Task: estimate the PET-OMat-S (machine-learned potential) result for Ni10ZrBa [P6/mmm, No. 191].
Answer: shear modulus (Hill average) 57.31 GPa, Young's modulus (Hill average) 151.1 GPa, elastic constant C11 203.5 GPa, elastic constant C12 109.5 GPa, elastic constant C13 92.53 GPa and elastic constant C33 253.2 GPa

Task: estimate the SevenNet-0 (machine-learned potential) result for InAl5 [C2/m] (remark: doubtful: it relaxed to a cell whose proportions differ from the given one's by over 8%).
Answer: shear modulus (Hill average) 11.98 GPa and Young's modulus (Hill average) 33.29 GPa

Q: What does DFT (PBEsol) give for MgO [Fm-3m]?
A: The shear modulus (Hill average) is 125.4 GPa, the Young's modulus (Hill average) is 297.5 GPa, the elastic constant C11 is 293.4 GPa, the elastic constant C12 is 90.40 GPa and the elastic constant C44 is 144.4 GPa.
In experiments on it, the shear modulus is 131 GPa (periclase, 298 K, VRH aggregate from single-crystal moduli), the Young's modulus is 310 GPa (ceramic, 298 K), the C11 is 293 GPa (cubic, single crystal, 298 K), the C12 is 95.1 GPa (293 K) and the C44 is 151.4 GPa (NaCl type, single crystal).

Q: What does MACE-MPA-0 (machine-learned potential) give for Rh2P [Fm-3m] (on the lattice of Rh2As)?
A: The shear modulus (Hill average) is 66.98 GPa, the Young's modulus (Hill average) is 173.7 GPa, the elastic constant C11 is 305.0 GPa, the elastic constant C12 is 61.13 GPa, the elastic constant C44 is 43.80 GPa and the Poisson's ratio (Hill average) is 0.297.

Q: What does PET-OMat-S (machine-learned potential) give for VNaOH3 [P-1, No. 2] (remark: not the ground state)?
A: The shear modulus (Hill average) is 26.38 GPa and the Young's modulus (Hill average) is 65.35 GPa.

Task: estimate the Stillinger-Weber (force field) result for ordered CdS0.75Te0.25 [Cm, No. 8].
Answer: shear modulus (Hill average) 33.55 GPa, Young's modulus (Hill average) 83.89 GPa, Poisson's ratio (Hill average) 0.250, longitudinal speed of sound in a polycrystal 4.405 km/s, transverse speed of sound in a polycrystal 2.542 km/s and elastic Debye temperature 280.3 K

Q: What does SCC-DFTB (tight binding) give for hexagonal diamond Si [P63/mmc]?
A: The shear modulus (Hill average) is 61.85 GPa, the Young's modulus (Hill average) is 153.3 GPa, the energy relative to the diamond structure is 9.93 meV/atom, the Poisson's ratio (Hill average) is 0.239 and the Vickers hardness (empirical estimate) is 9.339 GPa.
When Si (Fd-3m) is measured, the shear modulus is 65.97 GPa (298 K), the Young's modulus is 160 GPa (roughly) and the Poisson's ratio is 0.23 (polycrystal). When Si (cubic, Fd-3m) is measured, the Knoop hardness is 1150 kgf/mm², or 11.28 GPa (298 K).

Q: What does PET-MAD-S 1.6 (machine-learned potential) give for SnPbSi6 [R3m] (on the lattice of SnGeSi6)?
A: The shear modulus (Hill average) is 35.50 GPa, the Young's modulus (Hill average) is 94.80 GPa, the elastic constant C11 is 148.8 GPa, the elastic constant C12 is 76.98 GPa, the elastic constant C13 is 62.57 GPa and the elastic constant C33 is 161.5 GPa.

Q: What does EAM (force field) give for PdPtFe [P3m1, No. 156] (remark: not the ground state)?
A: The shear modulus (Hill average) is 62.76 GPa, the Young's modulus (Hill average) is 171.4 GPa, the elastic constant C11 is 333.3 GPa, the elastic constant C12 is 180.7 GPa, the elastic constant C13 is 142.3 GPa and the elastic constant C33 is 315.9 GPa.

Task: estimate the DFT (PBEsol) result for Ga2InSb3 [P63mc, No. 186].
Answer: shear modulus (Hill average) 23.79 GPa, Young's modulus (Hill average) 61.09 GPa, elastic constant C11 79.64 GPa, elastic constant C12 32.95 GPa, elastic constant C13 25.51 GPa and elastic constant C33 97.88 GPa

Task: estimate the MACE-MPA-0 (machine-learned potential) result for GaAlY2O6 [R3, No. 146].
Answer: shear modulus (Hill average) 67.44 GPa, Young's modulus (Hill average) 177.9 GPa, elastic constant C11 281.7 GPa, elastic constant C12 132.4 GPa, elastic constant C13 111.0 GPa and elastic constant C33 220.7 GPa

Q: What does DFT (PBE) give for GaScY2N4 [I4/mmm, No. 139]?
A: The shear modulus (Hill average) is 107.3 GPa, the Young's modulus (Hill average) is 262.8 GPa, the elastic constant C11 is 297.0 GPa, the elastic constant C12 is 96.27 GPa, the elastic constant C13 is 102.0 GPa and the elastic constant C33 is 244.6 GPa.